DFT results

At the HSE06 level, the (001) surface of Pb2SO4F2 [C2/c] (8.2 Å film) shows a computed min. direct gap of 5.311 eV.
At the PBEsol level, a neutral titanium-on-rhodium antisite defect (TiRh) in TiRhP [P31m] (supercell of 27 atoms) shows a DOS near EF (about ±0.4 eV) of 0.666 states/eV per atom.
According to PBEsol, a (110)-oriented ScAg₈ surface [I4/mmm] (12.2 Å thick layer) has a DOS near EF (about ±0.2 eV) of 0.492 states/eV per atom.
At the PBEsol level, GaAlIn₃BP₆ [Cm] shows an E_f of -0.19 eV atom⁻¹.
At the HSE06 level, a neutral Cd vacancy (next to 4 S) in Cd6S4SeTe [R3] (24-atom cell) (remark: doubtful) shows a net spin magnetic moment per cell of 0.250 μ_B and a maximum local spin moment of 0.082 μ_B.
According to HSE06, As substituting for Sn in KSnH [P-1] (1 in 12) has a computed largest energy gap near the Fermi level of 0.479 eV and a computed energy gap between occupied and unoccupied states of 0.000 eV.
According to sX-LDA, a (100)-oriented cristobalite-type GeO₂ surface [P4₁2₁2] (12.5 Å thick layer) has an IP of 9.74 eV.
According to HSE06, Sb substituting for Si in A15 Nb3Si [Pm-3n] (1 in 8) has a substitution energy of 0.16 eV.
At the TASK level, a neutral vacancy on the strontium sublattice (VSr) in BaSrNCl [R3m] (supercell of 28 atoms) shows a net spin magnetic moment per cell of 1.995 μ_B and a maximum local spin moment of 0.480 μ_B.
According to optB88-vdW, SrPF [Cmcm] has a DOS near EF (about ±0.4 eV) of 0.151 states/eV per atom.
According to r²SCAN, aluminum-site copper (CuAl) in normal spinel MgAl₂O₄ (1/16 substitution) has a substitution energy of 7.03 eV.
According to revTPSS, a neutral vacancy on the hydrogen sublattice (VH) (site 2 of 2) in tetragonal Mg₂CoH₅ (32-atom cell, chemical potentials of the pure elements) (remark: doubtful: it includes the strain energy of another functional's geometry) has a formation enthalpy of 1.06 eV.
According to r²SCAN, rhodium-site ruthenium (RuRh) (site 2 of 3) in Sr₂Rh₄InAs₃ [C222] (1/12 substitution) has a substitution energy of 0.31 eV.
At the r²SCAN level, a neutral Sc vacancy in YScPd [P31m] (27-atom cell) shows a DOS near EF (about ±0.4 eV) of 1.017 states/eV per atom.
At the r2SCAN+rVV10 level, a (100)-oriented La₂Ir₂Ni surface [Immm] (8.5 Å thick layer) shows a DOS near EF (about ±0.2 eV) of 0.852 states/eV per atom.
According to HSE06+D3, ZrSe2 [P-6m2] has a computed Eg of 0.61 eV. In experiments on ZrSe2 (P-3m1), the band gap is 1.12 eV (single crystal, optical absorption).
According to PET-OMAD-S (machine-learned potential), Ba₅Mg₄Ga [P4/mmm] has a bulk modulus of 18 GPa.
At the BLYP level, KMnCl₃ [P4/mbm] (remark: not the ground state; doubtful) shows a hole conductivity effective mass (directional harmonic mean) of 0.819 m0.
According to HSE06, Pb₄SSe₃ [Cmmm] has a computed largest energy gap near the Fermi level of 0.742 eV and a computed energy gap between occupied and unoccupied states of 0.742 eV.
At the r²SCAN level, a slab cut parallel to the (100) plane of Pd₂In₃ (approximately 11 Å thick, with Mg on the outermost In sites) shows a DOS near EF (about ±0.2 eV) of 0.360 states/eV per atom.
At the r²SCAN level, germanium-site sodium (NaGe) in Ge₂N₂O [Cm] (1/12 substitution) shows a lattice parameter along the a axis of 5.761 Å, a lattice parameter b of 9.438 Å, a unit-cell parameter c of 5.124 Å, a mean dopant–neighbour distance over the 4 closest atoms of 2.353 Å and a volume change per atom of 0.882 %.
At the r2SCAN+D3(BJ) level, SnPt₂Se₆ [P3̄1m] shows an elastic constant C33 of 22.98 GPa, an elastic constant C44 of 4.44 GPa and a VRH Poisson's ratio of 0.285.
At the PBEsol+DMFT level, Ni substituting for Ir in CaMnIrGe2 [I-4m2] (20% Ni) shows a largest screened d-shell local moment in the paramagnetic phase of 2.612 μ_B and a largest instantaneous d-electron local moment of 2.999 μ_B.
At the r²SCAN level, Ca₂Cu₃Ge [P6₃/mmc] shows a lattice parameter along the a axis of 5.334 Å and a unit-cell parameter c of 8.468 Å.